Within HSE06+D3, Mo2WSe6 [Cm] (at 0.5 GPa) (remark: without LO-TO splitting) is found to have a top zone-centre optical mode of 363 1/cm.
Within r²SCAN+rVV10+SOC, Ag3Au5 [Amm2] is found to have a density of states within about 0.2 eV of the Fermi energy of 0.291 states/eV per atom.
Within DFT-r2SCAN, MgCd2ZnS4 [Pmm2] is found to have a computed minimum direct energy gap of 2.256 eV.
PbGe2F6 [C2/m] was studied in LAK (remark: doubtful: it includes the strain energy of another functional's geometry), where its E_f equals -2.5 eV/atom.
NaYO2 [P63/mmc] (-2% uniaxial strain along [11-20]) was studied in DFT-r2SCAN, where its minimum optical phonon frequency ω_min at the Γ point (imaginary modes negative) equals 34.61 1/cm, its relative permittivity εr (electronic contribution, averaged over directions) equals 3.333 and its static refractive index n(0) averaged over directions equals 1.826.
Within PET-OMat-S (machine-learned potential), YFe2Al2C [P4/mmm] is found to have a V/N of 14 Å³ per atom.
Within SG4, V10InGa [C2/m] is found to have a V/N of 14 Å³ per atom.
zinc-blende GaN [F-43m] was studied in DFT-PBEsol, where its GH equals 106.9 GPa, its modulus of elasticity (Hill average) equals 269.7 GPa, its elastic constant C11 equals 271.2 GPa, its elastic constant C12 equals 147.0 GPa and its elastic constant C44 equals 153.8 GPa. Measurements on it find a C11 of 285 GPa (4.7 K, picosecond acoustics). Measurements on GaN (F-43m) find a Young's modulus of 293 GPa (film, Berkovich nanoindentation), a C12 of 149 GPa (film, 515 nm, 295 K, surface Brillouin scattering) and a C44 of 157.7 GPa (film, 515 nm, 295 K, surface Brillouin scattering). Measurements on GaN (P63mc) find a shear modulus of 118 GPa.
Ga2Al2AsP2Sb [Cmm2] was studied in DFT-PBEsol, where its compression modulus equals 71 GPa.
Within DFT-PBEsol, Sc2HfP2 [Immm] is found to have a density of states within about 0.2 eV of the Fermi energy of 0.593 states/eV per atom, a GH of 42.85 GPa, a modulus of elasticity (Hill average) of 110.5 GPa, a VRH Poisson's ratio of 0.290, a longitudinal acoustic velocity (polycrystalline average) of 5.128 km/s and a vt (polycrystal) of 2.790 km/s.
BeHg2STe2 [P3m1] was studied in DFT-r2SCAN, where its computed bandgap energy equals 0.0 eV.
Within HSE12, Ag2CdSiSSe3 [Cm] (+2% biaxial strain in the (001) plane) is found to have a computed bandgap energy of 1.7 eV.